Computed values

Task: estimate the SevenNet-0 (machine-learned potential) result for ScMn2Al5 [I4/mmm].
Answer: E_f -0.35 eV per atom

Task: estimate the HSE06 result for TbPdC2 [Amm2] (lattice parameters set to TbNiC2 values).
Answer: magnetic moment per atom 1.52 μ_B/atom

Task: estimate the rVV10 result for C10CdMn2O10 [P-1].
Answer: theoretical bandgap 2.84 eV

Q: What does HISS give for Ru4AgGa5 [P4/mmm]?
A: The theoretical bandgap is 0.00 eV.

Q: What does r²SCAN give for Ta8Nb2Pd [C2/m] (uniaxial strain ε = -1.6% along [010])?
A: The density of states within about 0.4 eV of the Fermi energy is 0.914 states/eV per atom, the E_strain is 2.388 meV/atom and the uniaxial stress (tension positive) is -2.680 GPa.

Q: What does SevenNet-l3i5 (machine-learned potential) give for Fe6Co2Pt3Ni [Amm2]?
A: The G_VRH is 61.28 GPa, the E_VRH is 166.4 GPa, the Poisson's ratio νH in the Hill approximation is 0.358, the longitudinal wave velocity of the polycrystalline aggregate is 4.809 km s⁻¹, the vt (polycrystal) is 2.264 km s⁻¹ and the ΘD (elastic) is 325.2 K.

Q: What does r²SCAN give for RhPd [I41/amd] (ε = +3% along [001], all other strain components zero)?
A: The density of states within about 0.2 eV of the Fermi energy is 1.749 states/eV per atom, the mean magnitude of the group velocity on the Fermi surface is 2.964 10⁵ m/s, the E_strain is 12.43 meV/atom and the uniaxial stress (tension positive) is 8.964 GPa.

Q: What does BEEF-vdW give for TaCo3 [R-3m]?
A: The optical reflectance for 589 nm light is 64.71 %, the n at 589 nm is 5.367, the extinction coefficient at 589 nm is 4.505, the n at 193 nm is 1.005 and the extinction coefficient at 193 nm is 2.553.

Task: estimate the r²SCAN result for Pb3Sn2O7 [R-3c] (remark: doubtful: it includes the strain energy of another functional's geometry).
Answer: E_f -1.40 eV per atom

Task: estimate the SOGGA result for Mg8TiSi3O16 [Pm].
Answer: harmonic mean of the directional hole effective masses 2.082 m0

Q: What does PBEsol give for NaCdPS4 [I-4]?
A: The E_f is -0.59 eV per atom.

Q: What does SOGGA11 give for MnNi2Zn [R-3m] (remark: not the ground state)?
A: The theoretical bandgap is 0.00 eV.

Q: What does MACE-MPA-0 (machine-learned potential) give for Co2PdFe4 [I4mm] (under biaxial strain of +1.6% in the (110) plane, other dimensions fixed)?
A: The E_strain is 8.078 meV/atom and the average in-plane stress (σxx + σyy)/2 (tensile > 0) is 6.304 GPa.

Q: What does SCAN+rVV10 give for Cu8Ge [I4/mmm] (remark: doubtful: it includes the strain energy of another functional's geometry)?
A: The E_f is -0.02 eV per atom.

Task: estimate the PET-OMat-S+D3(BJ) (machine-learned potential) result for C4H4TlI3N2 [P-1] (external pressure of 4 GPa).
Answer: mean atomic volume 16.1 Å³/atom

Q: What does PBEsol+D3(BJ) give for C32H34N2O2S2 [P-1] (remark: doubtful: the cell isn't fully relaxed)?
A: The CBM effective mass is 2.40 m0.

Q: What does vdW-DF-cx give for BaSrHf2O6 [P4/mmm]?
A: The theoretical bandgap is 3.60 eV.

Q: What does PBEsol give for Ca2CoRh3 [R-3m]?
A: The E_f is -0.28 eV per atom.

Q: What does LDA give for Ag3LaAs2 [P-3m1]?
A: The E_f is -0.49 eV per atom.

Q: What does MS-PBEl give for RuNiF6 [R-3]?
A: The mean atomic volume is 13.2 Å³/atom.

Q: What does HSE06 give for SrBi2SnO6 [R3] (-1.6% equibiaxial strain in (10-10))?
A: The theoretical minimum direct band gap is 4.411 eV, the E_strain is -15.28 meV/atom and the average in-plane stress (σxx + σyy)/2 (tensile > 0) is 0.302 GPa.

Q: What does revTPSS give for Hf2PtNiSi4 [Pm]?
A: The density of states within about 0.2 eV of the Fermi energy is 0.277 states/eV per atom.

Q: What does PET-OMat-S+D3(BJ) (machine-learned potential) give for FeWCl7 [P1]?
A: The mean atomic volume is 24.8 Å³/atom.

Q: What does r²SCAN give for ordered Sc0.2Al0.8N [Immm]?
A: The optical reflectance for 589 nm light is 17.79 %, the n at 589 nm is 2.458, the extinction coefficient at 589 nm is 0.000, the n at 193 nm is 2.691 and the extinction coefficient at 193 nm is 0.770.
Experiment gives Sc0.2Al0.8N (wurtzite, P63mc) a refractive index of 2.124 (film, at 1550 nm, in the basal plane, prism coupling).